DFT results

(20-1)-oriented V3W4Mo4 surface (C2/m) by DFT (r2SCAN) => surface energy σ 3.5 J/m2
Y15MoO18(O2)7 (Cm) by DFT (r2SCAN) (remark: the magnetic order is undecided) => net magnetization 0.0 μB/atom
Li3ScO3 (R-3), O vacancy by r2SCAN, against HSE06's band edges => oxygen vacancy donor level below the conduction band minimum 2.45 eV, ionization energy of the deepest defect level, measured from the nearer band edge 2.81 eV, energy of the defect's acceptor level (E_VBM = 0) 5.84 eV
V2AuC (P63/mmc) by DFT (r2SCAN) => calculated density 10.44 g/cm³, energy relative to competing phases 8 meV atom⁻¹, cohesion energy 5.54 eV atom⁻¹, total density of states (TDOS) at EF 0.51 per eV per atom
(111)-oriented ErPt2Cu surface (P4/mmm) by DFT (r2SCAN) => surface energy σ 1.4 J/m2
Pd3Se4 (Fd-3m), compare: mixture by RPBE => RPBE equilibrium volume 22.12 Å^3/atom, energy of formation E_f at the RPBE level -0.223 eV atom⁻¹
Y6WO12 (R-3) by an optimally tuned hybrid with spin-orbit coupling => theoretical Eg 5.0 eV
Mg3RhSn (Cmcm) by DFT (r2SCAN) => E_f -0.4 eV atom⁻¹
(101)-oriented In5SnSb3Te surface (C2221) by r2SCAN+rVV10 => surface energy σ 0.5 J/m2
MgHg2Te3 (Cc) by r2SCAN+rVV10 => calculated density 6.53 g/cm³, energy relative to competing phases 13 meV atom⁻¹, cohesion energy 2.24 eV atom⁻¹
(310)-oriented Hf4TaN4 surface (I4/m) by DFT (LDA) => vacuum work function 3.1 eV
In7AlSb8 (F-43m), C on Sb's site by a hydrogen-like model (on r2SCAN+rVV10's band mass) (remark: a hydrogen-like estimate) => depth of the deepest energy level introduced by carbon 0.03 eV, EA − EV for C 0.03 eV
(-112)-oriented ZrGe4O10 surface (P-1) by DFT (r2SCAN) => surface energy σ 1.1 J/m2
AgZn3InS5 (P1), cobalt in an interstitial position (Co(i)) by the study of a defect (r2SCAN, against HSE06's band edges) => E_f(defect) at EF = (EV + EC)/2 for the most favorable chemical potentials 2.03 eV, formation energy of the interstitial with the Fermi level at midgap, referenced to the pure element 1.68 eV
KInTe2 (I4/mcm) by DFT (r2SCAN) => calculated density 4.83 g/cm³, energy relative to competing phases -74 meV atom⁻¹, cohesion energy 2.84 eV atom⁻¹
AlGe (P-1), neon in an interstitial position (Ne(i)) by DFT (r2SCAN) => Eb of one added Ne atom -1.82 eV, partial atomic volume of a single added Ne atom 13.3 Å^3, M_tot(host cell + one Ne atom) − M_tot(host cell) 0.00 μB
Ag2ZnSnS4 (I-42m) by the study of doping limits (r2SCAN, against HSE06's band edges) => n-type doping limit below the conduction band minimum 0.217 eV, p-type pinning level E_pin − E_VBM 0.06 eV
B2 YMg by r2SCAN+rVV10 => V/N 28 Å^3/atom; vs experiment: volume 27.20 Å³/atom (diffraction)
KAs (P212121) by hybrid DFT (HSE06) => theoretical Eg 1.3 eV
(111)-oriented CsCl-type TiCo surface by the study of a molecule's splitting in DFT (r2SCAN, on a path from the gas that only a learned potential relaxed) (remark: on (111)) => r²SCAN barrier height Eb for dissociative chemisorption of gaseous NH3 0.00 eV
Tl2WO4 (P-3m1), (01-12) surface by DFT (r2SCAN) => surface energy σ 0.2 J/m2
CaAl2Si6O16 (P1), neutral oxygen vacancy (V(O)) by DFT (r2SCAN) => ΔM_tot per vacancy 0.00 μB
Sb8Se3S9 (P-1) by r2SCAN+rVV10 => calculated density 4.91 g/cm³, energy relative to competing phases 4 meV atom⁻¹, cohesion energy 3.22 eV atom⁻¹
Pb15MnS48 (P1) by r2SCAN+rVV10 => incompressibility 20 GPa
Ca4V2O9 (P-3c1) by DFT (r2SCAN) => calculated density 3.61 g/cm³, energy relative to competing phases 125 meV atom⁻¹, cohesion energy 5.86 eV atom⁻¹
Pt5SiSb (P4/mmm) by DFT (r2SCAN) => V/N 16 Å^3/atom
(100)-oriented SrPt2Zn4 surface (P42/mnm) by DFT (r2SCAN) (remark: on (100), next to Pt) => energy barrier for H2 dissociation from the molecularly adsorbed state (r²SCAN) 0.37 eV, r²SCAN barrier height Eb for dissociative chemisorption of gaseous H2 0.291 eV, H2 dissociated-state energy with the fragments next to each other (r2SCAN meta-GGA) -0.11 eV, r2SCAN transition-state energy for H2 dissociation 0.29 eV
(211)-oriented Ho5Tl2Ga surface (I4/mcm) by DFT (r2SCAN) => vacuum work function 3.0 eV
Sc4HfN5 (Immm) by DFT-PBEsol => G-modulus 178 GPa, Young's modulus E 423 GPa
Cd2TeO5 (P21/c), neutral oxygen vacancy (V(O)), O-rich regime by DFT (r2SCAN) => ΔEf 1.9 eV
(110)-oriented AgCuHgGeTe4 surface (I-4) by DFT (r2SCAN) (remark: on (110), next to Cu) => energy barrier for H2 dissociation from the molecularly adsorbed state (r²SCAN) 0.82 eV, r²SCAN barrier height Eb for dissociative chemisorption of gaseous H2 0.704 eV, r2SCAN transition-state energy for H2 dissociation 0.70 eV
NaGe2N3 (Cmc21) by HSE06+D3 => theoretical Eg 4.3 eV